compound & symmetry & case & observed & method & remark & result \\
\hline
orthorhombic Ni4Fe & Immm & biaxially strained by +3% in the (100) plane, cell otherwise fixed & - & EAM (force field) & - & strain energy 27.98 meV/atom; mean biaxial stress (tension positive) 12.29 GPa \\
monoclinic SnSrP2O8 & C2/m & - & - & r2SCAN+D3(BJ)-ATM & doubtful & hole effective mass (harmonic mean over directions) 2.067 mₑ \\
tetragonal InAgS2 & - & - & - & B3LYP & - & lowest optical phonon frequency at Γ (imaginary shown as negative) 41.86 cm-1 \\
tetragonal SnCdAgNaS4 & I-4 & - & - & hybrid DFT (HSE06) & - & calculated minimum direct band gap 2.021 eV \\
tetragonal IrRuLaP2 & I-4m2 & - & - & DFT (PBEsol) & - & product of resistivity and electron mean free path in the ab plane 20.04 10⁻¹⁶ Ω m²; ρ × λ parallel to the c axis 13.93 10⁻¹⁶ Ω m²; VRH Poisson's ratio 0.319; vL (polycrystal) 4.667 km/s; S-wave velocity of the polycrystalline material 2.406 km/s; Debye temperature from elastic wave velocities 309.5 K \\
orthorhombic PbNi5 & Cmmm & lattice parameters set to Ni5Ge values & - & rev-vdW-DF2 & - & calculated band gap 0.0 eV \\
CsCl-type PdLi & Pm-3m & (111)-plane biaxial strain: +1% & unstrained PdLi (Pm-3m): volume = 13.19 Å³/atom (diffraction) & DFT (PBEsol) & - & volume per atom 13 Å^3/atom \\
Sc2GaAlN4 & P4/mmm & - & - & hybrid DFT (HSE06) & - & heat of formation -1.3 eV atom⁻¹ \\
orthorhombic MoS3 & Imma & (001)-plane biaxial strain: +1% & - & DFT (LDA) & - & DOS within ~0.2 eV of EF 0.697 states/eV per atom \\
Cu2AlGa3O8 & R-3m & - & - & DFT (r2SCAN) & - & DOS within ~0.4 eV of EF 0.260 states/eV per atom; spin polarization P close to the Fermi level -90.10 %; maximum site-projected spin moment 0.694 μ_B \\
hexagonal InLaO3 & P6_3/mmc & (0001)-plane biaxial strain: -1.2% & unstrained InLaO3 (Pnma): volume = 13.97 Å³/atom (295 K, diffraction) & PET-OMat-S (machine-learned potential) & - & volume per atom 16 Å^3/atom \\
MnNbAl & P63/mmc & on the lattice of TiNbAl & - & hybrid DFT (HSE06) & doubtful & DOS within ~0.2 eV of EF 0.483 states/eV per atom \\
CuPt-type AlInP2 & - & pressure: 1 GPa & In0.5Al0.5P (zincblende random alloy, F-43m): smallest direct gap = 2.6 eV (film, low-temperature optical absorption) & DFT (LDA) & - & calculated minimum direct band gap 1.452 eV \\
trigonal VInCaF6 & P312 & - & - & DFT (r2SCAN) & - & volume per atom 18 Å^3/atom \\
cubic W4TiSc & F-43m & - & - & DFT (r2SCAN) & - & ρ 12.94 g/cm³; average nearest-neighbor distance ⟨dNN⟩ 2.809 Å; lattice parameter a 7.520 Å; mean distance d_avg of the 16 nearest atoms from the Ti site 3.153 Å \\
trigonal Zn3CdSe4 & P3m1 & lattice parameters set to CdZn3S4 values & Zn3CdSe4 (alloy, F-43m): band gap = 2.46 eV (film, 15 K, photoluminescence) & DFT (PBEsol) & - & calculated minimum direct band gap 1.215 eV \\
tetragonal AlGaIn2S4 & I-4 & - & - & PET-MAD-S 1.6 (machine-learned potential) & without LO-TO splitting & highest optical phonon frequency at Γ 441 cm-1 \\
beta-Mg2Si & - & +1.2% [001] uniaxial strain & - & DFT (LDA) & - & lowest optical phonon frequency at Γ (imaginary shown as negative) 263.8 cm-1 \\
trigonal HgCd3S3Te & P3m1 & - & - & DFT (r2SCAN) & - & calculated band gap 0.0 eV \\
tetragonal Zn2Pt3V & P4/mmm & - & - & PET-OMat-S (machine-learned potential) & - & lowest optical phonon frequency at Γ (imaginary shown as negative) 52.56 cm-1 \\
AgGaSn2 & P4/mmm & - & - & hybrid DFT (HSE06) & without LO-TO splitting & highest optical phonon frequency at Γ 117 cm-1 \\
rhombohedral In4ZnP4S & R3m & - & - & r2SCAN+SOC & - & hole effective mass (harmonic mean over directions) 0.231 mₑ \\
tetragonal BiZrY & I4/mmm & - & - & DFT (r2SCAN) & - & DOS within ~0.2 eV of EF 0.977 states/eV per atom \\
cubic PoO2 & Fm-3m & (001)-plane biaxial strain: +3% & - & DFT (PBEsol) & - & calculated band gap 1.2 eV \\